Computed values

At the PBEsol+SOC level, TbNaSe2 (#166) (remark: doubtful: the gap is so narrow that the bands may be crossed or inverted) shows a calculated band gap of 0.06 eV.
According to r²SCAN, MnP-type NiSi has a calculated band gap of 0.00 eV. Experimentally, it has a band gap of 0 eV (a metal, no gap).
According to HLE16, Ga3AgAsPSe2 (#6) ((2+2) SL) has a calculated band gap of 1.03 eV.
At the TASK level, CdMgTeSe (#8) ((2+2) SL) shows a calculated band gap of 0.25 eV.
At the HSE06 level, TiZrSi4 (#38) ((1+1) SL) shows a calculated band gap of 0.00 eV.
At the HSE06 level, Sn3Se (Pmm2) shows a calculated band gap of 0.00 eV.
According to HSEsol, Mo2C (#164) has a calculated band gap of 0.00 eV. Experimentally, MoC0.5 (alloy, β, hexagonal, P63/mmc) has a band gap of 0 eV (a metal, no gap).
At the optPBE-vdW level, CrIr3 (Pm-3m) shows a calculated band gap of 0.00 eV.
According to vdW-DF3-opt2, a two-dimensional (2D) nanosheet of SiP (bilayer, 180° twist, P above a hollow site) has a calculated band gap of 0.84 eV.
According to HSE06, Ba2Sr2SeSTe2 (Pm) (2 + 2 superlattice) has a calculated band gap of 2.39 eV.
According to r2SCAN+rVV10, K2RbCs3As2 (#156) has a calculated band gap of 0.30 eV.
According to r²SCAN, ZnMgC (#216) ((1+1) SL) has a calculated band gap of 1.01 eV.
At the PBEsol level, InAgAuCu (#11) ((2+2) SL) shows a calculated band gap of 0.00 eV.
According to HSE06, BSi2As (I-42d) has a calculated band gap of 0.65 eV.
According to HSE03, a two-dimensional (2D) nanosheet of Sb2SSe2 (parallel-stacked bilayer, Se on top of S) has a calculated band gap of 0.60 eV.
At the v2-sregTM level, W4B3C3 (#38) ((1+1) SL) shows a calculated band gap of 0.00 eV.
According to HSE06, CuNi5Sb2 (#166) has a calculated band gap of 0.00 eV.
At the HSE06 level, Al2Tl2P2SbAs (#25) ((1+1) SL) shows a calculated band gap of 0.65 eV.
According to HSE06, BiHgSr (#186) (remark: doubtful) has a calculated band gap of 0.00 eV.
At the r²SCAN level, InTlHf2Sc4 (#123) ((3+3) SL) shows a calculated band gap of 0.00 eV.
According to HSE06, oP10-CrB4 has a calculated band gap of 0.00 eV.
At the LDA level, TiFeIrAl (F-43m) shows a calculated band gap of 0.15 eV.
According to r²SCAN, InSr2Si (#38) has a calculated band gap of 0.00 eV.
At the HSE06 level, WZrSe4 (#160) ((1+1) SL) shows a calculated band gap of 0.00 eV.